First-principles data

ZrAgZn (C2/m) / DFT-r2SCAN / mean atomic volume 18 Å³ per atom
C₈H₅ClN₂O₆ (#2) / r2SCAN+rVV10 / mean atomic volume 11 Å³ per atom; vs expt.: volume = 11.34 Å³/atom (93 K, diffraction)
Ce₃Re₂N₆ (#139) / DFT-r2SCAN / mean atomic volume 13 Å³ per atom
La₂Au₄Sn₃Ge (#115) / DFT-r2SCAN / mean atomic volume 24 Å³ per atom